DFT results

* Hg-1223 (HgBa2Ca2Cu3O8): PBE cell length a 3.902 Å, cell parameter along the c axis 16.28 Å; vs experimental value: a = 3.845, c = 15.771 Å
* cubic Ti2C, (001)-oriented surface, slab thickness = 4.3 Å: PBE WF 3.76 eV
* bromellite (BeO), (11-20)-oriented surface, slab thickness = 10.8 Å: PBE0@PBE EA 0.69 eV; vs experimental value: BeO (P63mc): electron affinity 1.5 eV
* Ag2GeS3 (Cmc21), (010) surface, 10.6 Å film: PBE surface energy σ 0.20 J m-2
* MgAl2 (Cmmm), neutral B interstitial, 36-atom cell: r2SCAN+rVV10 density of states within about 0.4 eV of the Fermi energy 0.362 states/eV per atom
* YNbV5Sn6 intermetallic (Cmm2): r2SCAN heat of formation -0.27 eV/atom
* potassium gold antimonide (K3Au3Sb2) (R-3m), neutral point defect V(Sb), periodic cell with 32 atoms: PBEsol (remark: doubtful) M_tot per cell 0.249 μ_B, largest atomic spin magnetic moment 0.009 μ_B
* lithium platinum antimonide (Li2PtSb) (F-43m), (110)-oriented surface, slab thickness = 9.0 Å: PBE surface energy σ 0.59 J m-2
* HfWO5 (Pm): r2SCAN cell length a 3.882 Å, lattice parameter b 3.780 Å, cell parameter along the c axis 6.530 Å, cell angle beta (conventional cell) 97.95 degrees
* Ba5CaN2Sb2 (I4/mmm): PBE heat of formation -0.84 eV/atom
* SnBiSbTe4 (R3m): rVV10 V/N 34.8 Å³/atom
* strontium cadmium iron oxide (Sr3CdFe2O6) (C2/m): r2SCAN net magnetic moment μ 0.63 μB/atom
* InSe (Pnnm), (010) surface, 16.6 Å film: PBE WF 4.18 eV; vs experimental value: InSe (R3m): work function 4.5 eV ((001) face, XPS secondary-electron cutoff)
* titanium nitride (Ti2N) (R-3m): PBEsol heat of formation -1.41 eV/atom; vs experimental value: Ti2N (P42/mnm): formation enthalpy -397.4 kJ/mol (handbook value quoted as experimental)
* Mg4SSeTe2 (Pm), point defect P(Se), 1 in every 4 substituted: PBE0 (remark: doubtful) M_tot per cell 1 μ_B
* titanium niobium silicide (TiNbSi4) (F222), (110)-oriented surface, slab thickness = 8.3 Å: PBE density of states within about 0.2 eV of the Fermi energy 0.518 states/eV per atom
* 2H-LaBr2, two-dimensional crystal, 2 ML: PBEsol density of states within about 0.2 eV of the Fermi energy 1.460 states/eV per atom
* TiMoC2 (R-3m), (11-20) surface, 4.5 Å film: WC WF 4.08 eV
* magnesium cadmium zinc oxide (Mg2CdZnO4) (P3m1), (11-20)-oriented surface, slab thickness = 8.4 Å: PBE ionisation energy 5.61 eV
* hafnium platinum sulfide (HfPtS4) (P2/m), two-dimensional crystal, 3 ML: optB88-vdW (remark: doubtful: the cells may differ in a second way, such as a distortion that only some of them made, so their differences needn't come from the stated change) cleavage energy 0.33 J m-2
* scandium gallium oxide (ScGaO3) (C2/m), point defect N(O) (next to 1 Ga and 2 Sc), doped with 5.56% nitrogen: PBEsol cell length a 12.78 Å, lattice parameter b 3.171 Å, cell parameter along the c axis 5.973 Å, mean distance between the dopant and its 3 nearest neighbours 2.032 Å, relative change in volume per atom 0.677 %
* HgZn2Te3 (P3m1), (11-20) surface, 4.4 Å film: LDA calculated energy gap 1.99 eV
* ferroelectric NaNO2, (110)-oriented surface, slab thickness = 15.2 Å: HSE06@PBE ionisation energy 6.99 eV
* RbKSn8P6O24 (R3): r2SCAN V/N 17.4 Å³/atom